Crystal	Symmetry	System	experimental value	Method	Remark	Result
K3YNb2O8	P-3m1, trigonal	-	-	GGA-PBEsol	-	Debye temperature from elastic constants 317.2 K
BaAl2O4	C2	-2.4% uniaxial strain along [001]	-	PET-OMat-S (machine-learned potential)	-	strain energy 4.135 meV per atom; uniaxial stress σ (positive in tension) -2.820 GPa
Sr6AlFeO2	Fm-3m, cubic	uniaxially strained by -1.5% along [111], zero transverse strain	-	r²SCAN	doubtful: the cells may be in different spin or electronic states, so their differences needn't come from the stated change	strain energy -29.77 meV per atom
rock-salt GaN	Fm-3m	-1% uniaxial strain along [001]	-	PET-OMAD-S (machine-learned potential)	-	strain energy 0.703 meV per atom; uniaxial stress σ (positive in tension) -2.470 GPa
Ag2Sn	Cmcm, orthorhombic	-	-	GGA-PBEsol	-	N(E) within ~0.4 eV of EF 0.305 states/eV per atom; maximum phonon frequency at Γ (simulation cell) 141.9 cm⁻¹
Ta2Co2Ir3Rh	Fmmm	-	-	HSE	-	computed VBM–CBM gap 0.0 eV
Cs3LiBr4	Pm-3m	-	-	DFT-LDA	-	polycrystalline shear modulus in the Voigt-Reuss-Hill approximation 6.92 GPa; Hill-averaged Young's modulus 18.33 GPa; maximum phonon frequency at Γ (simulation cell) 109.9 cm⁻¹; VRH Poisson's ratio 0.325; polycrystalline longitudinal elastic wave velocity vl 2.664 km/s; transverse sound velocity vt of the polycrystalline aggregate 1.357 km/s
Te4Sb3AsCl4	Cm, monoclinic	biaxially strained by -1% in the (001) plane	-	DFT-LDA	-	computed VBM–CBM gap 0.5 eV
TiRh3	Pm-3m	-3% uniaxial strain along [111]	-	PET-MAD-S 1.6 (machine-learned potential)	without LO-TO splitting	highest optical phonon frequency at Γ 249 cm⁻¹
Hf4Co	I4/m, tetragonal	at 6 GPa	-	HSE	-	computed VBM–CBM gap 0.0 eV
ordered Ba0.25Ca0.75Se	Cmmm, orthorhombic	using the BaCa3S4 cell parameters	-	r²SCAN	-	static dielectric constant κ 10
TaInS2	P-6m2	+2.4% uniaxial strain along [0001], other dimensions held	-	HSEsol	-	N(E) within ~0.2 eV of EF 0.315 states/eV per atom; average vF 5.408 10⁵ m/s
NiAu	P4/nmm, tetragonal	at 8 GPa	-	LDA+SOC	-	N(E) within ~0.2 eV of EF 1.106 states/eV per atom; largest on-site spin moment 0.389 Bohr magnetons; maximum absolute m_orb over all atomic sites 0.040 Bohr magnetons
silver indium selenide	Pmn21, orthorhombic	-	AgInSe2 (chalcopyrite, I-42d): density 5.8 g/cm³	r²SCAN	-	theoretical density 5.565 g/cc; avg. NN distance rNN 2.569 angstrom; unit-cell parameter a 4.332 angstrom; b 8.638 angstrom; unit-cell parameter c 6.071 angstrom; mean nearest-neighbour (NN) distance of selenium for a coordination number of 4 2.644 angstrom
zinc-blende mercury selenide	F-43m, cubic	-	volume 28.07 Å³/atom (diffraction)	GGA-PBEsol	-	V/N 29 Å³ per atom
B1 aluminum nitride	-	-	AlN (F-43m): smallest direct gap 5.93 eV (film, spectroscopic ellipsometry)	HSE	-	computed minimum direct band gap 7.311 eV
AlBiS2	P2/c, monoclinic	-	-	r²SCAN	-	computed VBM–CBM gap 0.0 eV
BiSbSTeSe	Cm	-1% biaxial strain in the (100) plane	-	rVV10	without LO-TO splitting	highest optical phonon frequency at Γ 221 cm⁻¹
In3Ga2AlSb6	Pmm2, orthorhombic	-	-	GGA-PBEsol	-	V/N 32 Å³ per atom
Ba3GeS5	P-43m	-	-	MACE-MPA-0 (machine-learned potential)	-	VRH Poisson's ratio 0.359; polycrystalline longitudinal elastic wave velocity vl 3.963 km/s; transverse sound velocity vt of the polycrystalline aggregate 1.858 km/s; Debye temperature from elastic constants 194.9 K
gahnite (zinc aluminate)	-	biaxially strained by -0.5% in the (001) plane	-	PET-MAD-S 1.6 (machine-learned potential)	-	strain energy 0.420 meV per atom; mean in-plane stress (negative in compression) -1.435 GPa
LaYPtRh	Amm2, orthorhombic	-	-	GGA-PBEsol	-	V/N 22 Å³ per atom
IrPt4	I4/m	-	-	DFT-LDA	-	V/N 15 Å³ per atom
Ba2CuAuO4	P4/mmm	-3% biaxial strain in the (100) plane	-	DFT-LDA	-	magnetization M 0.0 Bohr magnetons per atom